r2SCAN meta-GGA run on zirconium orthosilicate (ZrSiO4) (space group F-43m) finished: volume = 23.3 Å³/atom; vs expt.: ZrSiO4 (I41/amd): volume 10.90 Å³/atom (diffraction)
DFT (PBEsol) run on 10H-zinc sulphide, initial space group P63mc finished: volume = 19.2 Å³/atom; vs expt.: volume 19.76 Å³/atom (10-layer polytype, diffraction)
vdW-DF-C09 run on RhCuAl4 (space group Cmmm), at 10 GPa finished: volume = 15.4 Å³/atom
DFT (PBEsol) run on IrPdSi2 (space group Pmn21) finished: volume = 14.3 Å³/atom